SevenNet-0+D3(BJ) (machine-learned potential) predicts that HfZrTi2O8 [#47] has a formation energy from the elements of -3.25 eV per atom. DFT (r2SCAN) gives zinc-blende SiGe [#216] a unit-cell parameter a of 5.558 Å, a mass density of 3.897 g/cm^3, a mean distance to the closest neighbouring atom of 2.406 Å and a shortest distance between non-H atoms of 2.406 Å. PET-OMat-S (machine-learned potential) predicts that the Br_{Te} defect in Zn4TeS3 [#215] (substituted fraction x = 1/4) has a substitution energy of -0.02 eV. DFT (PBE) gives the Zr3Ti2N5 (100) surface [#12] (10.6-Å-thick slab) an electron work function of 2.81 eV. DFT (PBE) predicts that ScYAlN3 [#9] has an incompressibility of 141 GPa. optB88-vdW predicts that the S_{Se} defect in Se [#221] (substituted fraction x = 1/64) has an average DOS within approximately ±0.4 eV of the Fermi level of 0.515 states/eV per atom. DFT (LDA) gives a 2D form of alpha-GeSe (3 layers thick) an E_vac − E_CBM of 4.02 eV. In experiments on GeSe (Pnma), the electron affinity is 4.27 eV (ionisation energy less the band gap). DFT (PBE) predicts that the hexagonal FeGe (10-10) surface (14.3-Å-thick slab) has a net magnetization of 0.80 μ_B/atom. HSE06@PBE gives a neutral Br-on-Cl antisite (site 2 of 2) in Cs5Cl3Br2 [Cmmm] (30-atom cell) a computed maximum gap around the Fermi energy of 6.033 eV and a computed HOMO-LUMO gap of 6.033 eV. MACE-MPA-0 (machine-learned potential) gives BiCuSeO [#129] a V/N of 17.8 Å³ per atom. DFT (PBE) gives a (11-20)-oriented film of CrNiTe2 (≈8 Å thick, Te → Se substitution at the outermost Te sites) an average DOS within approximately ±0.2 eV of the Fermi level of 0.722 states/eV per atom, a spin polarisation near the Fermi level of 35.03 % and a maximum atom-resolved spin moment of 3.136 Bohr magnetons. PET-OMAD-S (machine-learned potential) predicts that a neutral C vacancy (next to 6 Nb) in HfNbAlC [P-3m1] (32-atom cell, from the pure elements) has an energy of formation of 2.85 eV. DFT (PBEsol) predicts that the LaCu2Si2 (100) surface [#139] (4.1-Å-thick slab) has a γ_surf of 1.58 J m-2. HSE06@PBE gives a 2D form of Ge2SSe [#11] (2 layers thick) an E_vac − E_CBM of 3.22 eV. WC predicts that the Cd_{Al} defect in zinc-blende AlAs [#216] (substituted fraction x = 1/27) (remark: doubtful) has a net spin magnetic moment per cell of 0.004 Bohr magnetons and a maximum atom-resolved spin moment of 0.000 Bohr magnetons. PET-OMAD-S (machine-learned potential) predicts that VWC [#31] has an isotropic shear modulus μ (Hill approximation) of 140.7 GPa and a VRH-averaged elastic modulus E of 361.0 GPa. CHGNet 0.3.0 (machine-learned potential) predicts that tetragonal BaFe2As2 [#139] has a V/N of 20.1 Å³ per atom. In the lab, BaFe2As2 (I4/mmm) shows a volume of 20.43 Å³/atom (293 K, diffraction). DFT (PBE) predicts that the wurtzite CdSe (10-10) surface [#186] (14.9-Å-thick slab) has an ionization potential of 5.65 eV. Measurements on CdSe (P63mc) find an ionisation energy of 6.62 eV (photoemission). HSE06@PBE predicts that a 2D form of InGaSe2 [#6] (2 layers thick) has a computed energy band gap of 1.80 eV. rVV10 predicts that the cubic ZrC (001) surface (9.3-Å-thick slab) has an average DOS within approximately ±0.2 eV of the Fermi level of 0.154 states/eV per atom. SCAN predicts that the Sb_{Si} defect in Co2ZrSi2 [#139] (substituted fraction x = 1/10) (remark: doubtful: it includes the strain energy of another functional's geometry) has a substitution energy of 2.19 eV. DFT (LDA) predicts that the full-Heusler MnNi2Sb (110) surface (6.3-Å-thick slab) has an electron work function of 4.53 eV. MACE-MPA-0+D3(BJ) (machine-learned potential) gives a neutral Ga-on-Al antisite (site 2 of 3) in Mg2GaAl3O8 [P1] (28-atom cell, from the pure elements) an energy of formation of 3.23 eV. vdW-DF-cx predicts that the (11-20) surface of CuPt-ordered InGaSb2 [R3m] (4.5 Å film) (remark: doubtful: it includes the strain energy of another functional's geometry) has a γ_surf of 0.47 J m-2.